DFT results

crystal & symmetry & case & theory & remark & result & measured \\
\hline
RhPd$_{2}$ & P$\bar{3}$m1 & - & MACE-MPA-0 (machine-learned potential) & - & volume per atom 15.0 Å³ per atom & - \\
ordered Zn$_{0.6}$Cd$_{0.4}$S$_{0.8}$Se$_{0.2}$ & Cm & - & PET-MAD-S 1.6 (machine-learned potential) & - & VRH shear modulus G 24.81 GPa; Young's modulus (Voigt–Reuss–Hill average) 66.10 GPa; highest Γ-point phonon frequency of the simulation cell 322.2 cm^-1; E$_{mix}$ (ref. Cd$_{5}$S$_{4}$Se and Zn$_{5}$S$_{4}$Se, both Imm2) 9.222 meV/atom; VRH Poisson's ratio 0.332; polycrystalline longitudinal elastic wave velocity v$_{l}$ 4.597 km/s & - \\
Sc$_{2}$In (10$\bar{1}$0) & P6$_{3}$/mmc & 4.3 Å thick & PBEsol & - & surface energy γ 1.45 J m-2 & - \\
ordered Al$_{0.25}$In$_{0.75}$N & P$\bar{4}$3m & neutral O interstitial, 32-atom host supercell, chemical potentials taken from the elemental phases & PBEsol+D3(BJ) & doubtful: it includes the strain energy of another functional's geometry & E$_{form}$ 0.28 eV & - \\
Au$_{2}$Pb & C2/m & Ag dopant on an Au site (6-fold site), doped at 1 in 24, biaxially strained by +2.4% in the (110) plane & PBEsol & - & cell length b 5.759 Å & - \\
La5Sn3Cl & P63/mcm & - & r²SCAN & - & volume per atom 31.2 Å³ per atom & volume = 30.57 Å³/atom (diffraction) \\
B$_{4}$SbAs$_{3}$ & P$\bar{4}$3m & - & PET-OMAD-S (machine-learned potential) & - & volume per atom 14.6 Å³ per atom & - \\
VSnH (11$\bar{2}$0) & P$\bar{6}$m2 & 8.1 Å thick & PBEsol & - & mean density of states in a window of roughly ±0.2 eV centred on E$_{F}$ 0.767 states/eV per atom & - \\
WMo2 & - & (010) film, about 9 Å thick ({110} on the underlying cubic axes), with Ru for the outermost Mo & vdW-DF & - & mean density of states in a window of roughly ±0.2 eV centred on E$_{F}$ 1.283 states/eV per atom & - \\
Ir$_{3}$TeSe$_{5}$ & Cm & - & PET-MAD-S 1.6 (machine-learned potential) & - & bulk modulus K 92 GPa & - \\
MnP-type ZrTe (001) & - & 7.0 Å thick & LDA & - & mean density of states in a window of roughly ±0.2 eV centred on E$_{F}$ 0.898 states/eV per atom & - \\
HgZn2S3 & P63mc & - & PBE & - & lattice parameter along the a axis 3.954 Å; c-axis length 19.69 Å & - \\
zincblende ZnS (110) & F$\bar{4}$3m & 11.6 Å thick & HSE06@PBE & - & EA 3.34 eV & electron affinity = 3.8 eV ((110) face, photoemission ionisation energy minus band gap) \\
CSi$_{2}$ (11$\bar{2}$0) & P3m1 & 8.0 Å thick & LDA & doubtful: it includes the strain energy of another functional's geometry & surface energy γ 1.67 J m-2 & - \\
ordered Al$_{0.625}$In$_{0.125}$Ga$_{0.25}$P$_{0.25}$As$_{0.75}$ & Pm & - & PBEsol & doubtful & CBM effective mass 0.34 m_0 & - \\
ordered Si$_{0.5}$Ge$_{0.5}$ & P2/m & - & HSE06 & - & calculated largest energy gap near the Fermi level 1.179 eV; calculated ε(lowest unoccupied) − ε(highest occupied) 1.179 eV & Si0.5Ge0.5 (alloy, amorphous): optical gap = 1.43 eV (film, hydrogenated a-Si,Ge:H, about 50 at.% Ge, magnetron sputtered, Tauc plot) \\
W$_{3}$SiGe$_{5}$ & Fmm2 & - & SevenNet-l3i5 (machine-learned potential) & - & volume per atom 15.1 Å³ per atom & - \\
trigonal LiNbO$_{3}$ & - & - & WC & - & formation energy per atom -2.78 eV per atom & formation enthalpy = -1338 kJ/mol, or -2.774 eV/atom \\
AlH$_{3}$ (010) & Pnnm & 11.0 Å thick & PBE & - & valence band maximum below the vacuum level 6.27 eV & - \\
ordered Hf$_{0.5}$Ti$_{0.5}$Si$_{2}$ & P2$_{1}$/m & neutral Si vacancy (site 2 of 4), 24-site supercell & WC & - & mean density of states in a window of roughly ±0.4 eV centred on E$_{F}$ 0.311 states/eV per atom & - \\
NbWMo$_{2}$ (010) & Cmmm & 4.5 Å thick & PBEsol & - & surface energy γ 3.01 J m-2 & - \\
In8Ga4PNSb10 & P3m1 & - & r²SCAN & - & formation energy per atom -0.12 eV per atom & - \\
Cu & Fm-3m & (311) surface, 7.5 Å film & PBEsol & - & E$_{vac}$ − E$_{F}$ 4.64 eV & work function = 4.42 eV ((311) face) \\
BaScAlB$_{2}$O$_{7}$ & R3 & - & PBE & - & mass density 2.873 g/cm3; mean distance to the closest neighbouring atom 1.590 Å; lattice parameter along the a axis 5.150 Å; c-axis length 25.88 Å; average distance from Al to its 4 nearest neighbors 1.767 Å; average distance from Sc to its 4 nearest neighbors 1.985 Å & - \\
alpha-quartz SiO$_{2}$ (0001) & P3$_{2}$21 & 9.2 Å thick & HSE06@PBE & - & calculated lowest direct bandgap 5.555 eV & bulk SiO2 (P42/mnm): optical gap = 8.75 eV (single crystal, 290 K, optical absorption threshold) \\
S phase (MgCuAl$_{2}$) & - & neutral Al vacancy, 32-atom host supercell, chemical potentials taken from the elemental phases & LDA & doubtful: it includes the strain energy of another functional's geometry & E$_{form}$ 1.94 eV & - \\
AuAg3 & R-3m & - & PBE & - & formation energy per atom -0.02 eV per atom & - \\
ordered Ge$_{0.25}$Si$_{0.75}$ & P3m1 & neutral Si vacancy (site 8 of 9), 36-site supercell & r²SCAN & - & calculated ε(lowest unoccupied) − ε(highest occupied) 0.000 eV & - \\
HfZr$_{2}$N$_{3}$ (001) & Immm & 19.3 Å thick & vdW-DF-cx & - & E$_{vac}$ − E$_{F}$ 2.35 eV & - \\
MgMnN2 & I-42d & Li substituting for Mg, 25% Li & r²SCAN & doubtful & mean density of states in a window of roughly ±0.4 eV centred on E$_{F}$ 0.544 states/eV per atom & - \\
BaHgPb & C2/m & - & PBEsol & - & mean density of states in a window of roughly ±0.4 eV centred on E$_{F}$ 0.334 states/eV per atom & - \\
CoSi & - & (110)-oriented film, approx. thickness 10 Å, Pd instead of the outermost Co & LDA & - & calculated bandgap 0.00 eV & - \\